Computed values

## rhombohedral Be1 Cd4 Te5 (R3m, no. 160)
DFT (PBEsol) results
volume: 31.7 Å³ per atom

## monoclinic Br6 Hf1 Tl2 (C2/m, no. 12)
PET-MAD-S 1.6 (machine-learned potential) results
volume: 33.1 Å³ per atom

## monoclinic ordered BaTe0.6S0.2Se0.2 (Cm, no. 8), +1.8% shear, axes [001] and [010]
r2SCAN meta-GGA results
remark: without LO-TO splitting
highest zone-center phonon: 169 cm⁻¹

## orthorhombic Al2 Ba1 O4 (Ama2, no. 40)
SCAN+rVV10 results
volume: 14.7 Å³ per atom
measured: Al2 Ba1 O4 (P6322): volume = 14.82 Å³/atom (diffraction)

## tetragonal Al2 Au3 Ta1 (P4/mmm, no. 123)
revTPSS results
formation energy: -0.22 eV per atom

## InGaAl2As2Sb2 (P2)
DFT (PBEsol) results
formation energy: -0.19 eV per atom

## cubic Cu3N, +3% strain along [111], no Poisson relaxation
DFT (PBEsol) results
remark: without LO-TO splitting
highest zone-center phonon: 649 cm⁻¹
measured: Cu3N (cubic anti-ReO3, Pm-3m): highest zone-centre phonon = 629.1 cm⁻¹ (film, FTIR reflectivity and transmissivity)

## rhombohedral Bi1 S3 Sc1 (R3c, no. 161), uniaxial [1-100] strain of -1.6%
DFT (PBEsol) results
energy relative to the unstrained cell: 1.161 meV/atom
uniaxial stress, positive in tension: -0.993 GPa

## cubic Nb4 Rh4 Sb1 Sn3 (P-43m, no. 215)
DFT (PBEsol) results
remark: without LO-TO splitting
highest zone-center phonon: 227 cm⁻¹

## famatinite In0.25Ga0.75As
HSE06 hybrid DFT results
volume: 24.2 Å³ per atom

## B2 MnPd (Pm-3m), +2% biaxial strain in the (110) plane, other dimensions held
PBEsol+DMFT results
remark: not the ground state
largest lasting moment of a d shell in the paramagnet: 4.018 μB
largest instantaneous moment of a d shell: 4.089 μB

## BaCu4P2 (Cmmm)
r2SCAN+SOC results
density of states within about 0.2 eV of the Fermi level: 0.354 states/eV per atom